Simulation summary

* Tl3AsS4 in Pnma: HSE calculated direct gap Eg^dir 2.75 eV [experimental value: band gap 1.8 eV]
* cesium hexafluorohafnate in P-3m1: vdW-DF2 cell volume per atom 20.6 Å³ per atom [experimental value: volume 19.65 Å³/atom (diffraction)]
* hauerite (manganese disulfide): revPBE single-crystal elastic constant C33 93.0 GPa, single-crystal elastic constant C44 33.0 GPa, single-crystal elastic constant C66 33.0 GPa
* Ti2Ag in I4/mmm: GGA-PBE length of lattice vector a 2.943 Å, c 12.038 Å [experimental value: a = 2.95 Å (MoSi2 type (C11b))]
* stannite copper cadmium tin selenide: rev-vdW-DF2 formation energy from the elements -0.34 eV per atom
* D023 HfAl3 in I4/mmm: LDA formation energy from the elements -0.43 eV per atom [experimental value: formation enthalpy -148 kJ/mol (powder, 300 K, high-temperature direct drop calorimetry)]
* Ca2MgSi2O7 in P-421m, on the r2SCAN+D4 structure: r²SCAN ion-clamped dielectric constant 2.76
* arcanite (sulfate of potash): rVV10 length of lattice vector a 7.447 Å, b lattice parameter 5.738 Å, c 10.038 Å [experimental value: a = 7.422, b = 5.723, c = 9.998 Å (15 K, diffraction, on the paper's own axes)]
* C14 Laves phase NbFe2: AM05 total magnetic moment per atom 0.13 μB per atom
* B2 cesium auride: HSEsol formation energy from the elements -0.17 eV per atom
* rock-salt lithium bromide in Fm-3m: r2SCAN+D3 ion-clamped dielectric constant 3.27 [experimental value: electronic permittivity 3.2 (square of refractive index)]
* sellaite (magnesium fluoride), r2SCAN-optimized structure: r2SCAN with independent particles and G0W0's gap, where absorption reaches 1 per μm calculated optical (excitonic) gap 12.89 eV [experimental value: band gap 12.4 eV (reflectance)]
* Ta4AlC3 MAX phase: BLYP single-crystal elastic constant C33 342 GPa, single-crystal elastic constant C44 151 GPa, single-crystal elastic constant C66 134 GPa
* face-centered cubic metallic rhodium: vdW-DF-cx single-crystal elastic constant C33 460 GPa, single-crystal elastic constant C44 207 GPa, single-crystal elastic constant C66 207 GPa [experimental value: C44 184.1 GPa (single crystal, 300 K)]
* Bi2Ge3O9 in P6_3/m: HSE06+D3 calculated direct gap Eg^dir 4.60 eV
* 2H-tin(IV) sulfide in P-3m1: PBE0 (remark: of the electrons alone, at long wavelengths) refr. index 2.28, optical birefringence 0.709 [experimental value: refractive index 2.85 (in the basal plane), size of the birefringence 0.69 (CdI2 type, single crystal, at 690 nm)]
* thallium sesquioxide in Ia-3: MS2 cell volume per atom 14.9 Å³ per atom [experimental value: volume 14.65 Å³/atom (diffraction)]
* dimolybdenum nitride in I4_1/amd: revPBE+D3 bulk modulus K 325 GPa [experimental value: Mo2N (phase not stated): bulk modulus 301 GPa]
* CdI2-type GeI2 in P-3m1: r2SCAN+rVV10, corrected for spin-orbit coupling formation energy from the elements -0.29 eV per atom [experimental value: formation enthalpy -92 kJ/mol, or -0.318 eV/atom (298 K)]
* MgO in Fm-3m: r²SCAN cell volume per atom 9.3 Å³ per atom [experimental value: volume 9.33 Å³/atom (diffraction)]
* ScAu in Pm-3m: r2SCAN+D4 length of lattice vector a 3.372 Å [experimental value: a = 3.369 Å (experimental lattice constant quoted from earlier work)]
* PbFCl-type lanthanum oxychloride, r2SCAN-optimized structure: an optimally tuned hybrid with spin-orbit coupling calculated direct gap Eg^dir 6.27 eV
* rock-salt CaS in Fm-3m: B3LYP maximum phonon frequency at Γ with the non-analytical term correction 342 cm-1, wavenumber of the LO mode at the zone centre 342 cm-1 [experimental value: zone-centre LO phonon 342 cm⁻¹]
* YNiGe3 in Cmmm: vdW-DF2 formation energy from the elements -0.40 eV per atom